Simulation summary

[DFT (r2SCAN)] orthorhombic Sn3NiSr in No. 31: ε2^inter(3 eV) = 14, ε2^inter(5 eV) = 5.9
[DFT (r2SCAN)] Sc4Cu3Au in Pmmm: PDOS(EF) of scandium 3d orbitals per eV per atom of Sc = 0.80, PDOS(EF) of copper 3d orbitals per eV per atom of Cu = 0.11, PDOS(EF) of gold 5d orbitals per eV per atom of Au = 0.078
[r²SCAN+rVV10] monoclinic CsAsS in No. 12: As quadrupolar coupling constant CQ (absolute value) = 118 MHz, frequency of the uppermost As NQR line = 59.5 MHz, zz component of the S electric-field-gradient tensor in its principal axis system = 19.2 ×10²¹ V/m², (Vxx − Vyy)/Vzz at the S site = 0.08, S quadrupolar coupling constant CQ (absolute value) = 32.2 MHz, frequency of the uppermost S NQR line = 16.1 MHz
[r²SCAN+rVV10 shifted to the HSE06 gap] monoclinic UIn2I4Cl2 in No. 12: RI (λ = 589 nm, ⊥ ab plane) = 2.22, real part of the refractive index for E ∥ a at 589 nm = 2.29, refractive index for 589 nm light polarised parallel to the b-axis = 2.30
[DFT (r2SCAN)] orthorhombic Ni3Mg2Si2 in No. 51: color coordinate L* = 80, a* = 1, b* = 9, CIE 1976 a,b chroma = 9
[r²SCAN+rVV10] monoclinic NpAc2Tl3Te6 in No. 12: E_form = -1.22 eV/atom
[r²SCAN+rVV10] RbBeSbTe3 in P21/m, 121Sb Mössbauer spectrum: Sb isomer shift relative to InSb = -6.90 mm/s, Sb quadrupole interaction eQV_zz = -1.53 mm/s, zz component of the Sb electric-field-gradient tensor in its principal axis system = 3.49 ×10²¹ V/m², (Vxx − Vyy)/Vzz at the Sb site = 0.96
[DFT (r2SCAN)] monoclinic Cr5LiSe8 in No. 8: energy above hull (E_hull) = 25 meV per atom, energy of cohesion = 3.69 eV/atom, mass per unit volume = 4.82 g/cc
[DFT (r2SCAN)] orthorhombic IrTiBa4O8 in No. 65: hydrostatic pressure coefficient of the energy gap = -18.8 meV/GPa, computed band gap volume deformation potential = 2.18 eV, computed slope of the minimum direct gap vs. ln(V/V0) = 2.16 eV, logarithmic derivative of the magnetic moment with respect to volume = 0.19, bulk modulus (K) = 116 GPa
[r²SCAN+U] tetragonal V2MnO4 in No. 88: m(Mn) = 4.02 μ_B, m(V) = -1.51 μ_B [expt.: ordered moment 0.95 μB (tetragonal distorted spinel, single crystal, for V, single-crystal neutron diffraction); V2MnO4 (Fd-3m): ordered moment 4.2 μB (for Mn, roughly, at 5 K, by neutron diffraction, on a powder)]
[DFT (r2SCAN)] orthorhombic NbHfB2 in No. 38: shear modulus of elasticity = 187 GPa, E = 442 GPa, Poisson's ratio (μ) = 0.18, mass per unit volume = 10 g/cc, bulk modulus (K) = 232 GPa, AU = 0.16
[DFT (r2SCAN)] orthorhombic FeMnP2 in No. 26: net magnetic moment μ = 0.00 μB/atom
[DFT (r2SCAN)] rhombohedral IrRuBa2O6 in No. 166: volume per atom = 13.8 Å³ per atom
[r²SCAN+rVV10] orthorhombic PtY4Te3 in No. 65: density of states at the Fermi level with spin-orbit coupling = 0.51 per eV per atom
[DFT (r2SCAN)] tetragonal ZnNiCo2 in No. 99: E_form = -0.04 eV/atom
[DFT (r2SCAN)] monoclinic Pd8Mn2Y in No. 12: largest sphere-integrated spin magnetic moment = 4.16 μ_B
[DFT (r2SCAN)] orthorhombic IrMo3B3 in No. 63: density of electronic states at εF = 0.51 per eV per atom
[DFT (r2SCAN)] tetragonal potassium tetraperoxotantalate in No. 121: ⟨V_Bader⟩(K) = 19.0 Å³, ⟨V_Bader⟩(Ta) = 8.9 Å³, ⟨V_Bader⟩(O) = 14.3 Å³
[r²SCAN+U] U3O8 in Cmcm: closest U–O contact distance = 1.90 Å
[DFT (r2SCAN)] tetragonal InIr2Ti2 in No. 127 (remark: metallic, and in good metals electrons carry most of the heat): ratio of bulk to shear moduli (K/G) = 2.90, longitudinal wave speed cL = 4.77 km/s, speed of sound (transverse waves) = 2.32 km/s, mean sound velocity vm = 2.60 km/s, Debye characteristic temperature = 304 K, minimal lattice thermal conductivity (k_min) = 0.81 W/mK
[DFT (r2SCAN)] tetragonal Ga4Ni3Co in No. 139: Co 3d electron count per atom (filled states) = 7.9, Co 3d-band center vs. EF (occupied states) = -2.37 eV, Ni 3d electron count per atom (filled states) = 8.9, Ni 3d-band center vs. EF (occupied states) = -2.30 eV, Ga 4s electron count per atom (filled states) = 1.1, Ga 4s-band center vs. EF (occupied states) = -7.95 eV
[DFT (r2SCAN)] tetragonal Pt4NiCo3 in No. 139: density of states at the Fermi level with spin-orbit coupling = 0.78 per eV per atom, cohesive energy per atom with spin-orbit coupling (SOC) = 5.01 eV/atom
[r²SCAN+U] monoclinic Co4Tb2Ba2O11 in No. 3: volume per atom = 12.0 Å³ per atom [expt.: Co4Tb2Ba2O11 (Pmmm): volume 11.95 Å³/atom (diffraction)]
[r²SCAN+rVV10] orthorhombic SnMnCs2Te4 in No. 70: ratio of bulk to shear moduli (K/G) = 2.29, longitudinal wave speed cL = 2.12 km/s, speed of sound (transverse waves) = 1.11 km/s, mean sound velocity vm = 1.25 km/s, Debye characteristic temperature = 108 K, minimal lattice thermal conductivity (k_min) = 0.20 W/mK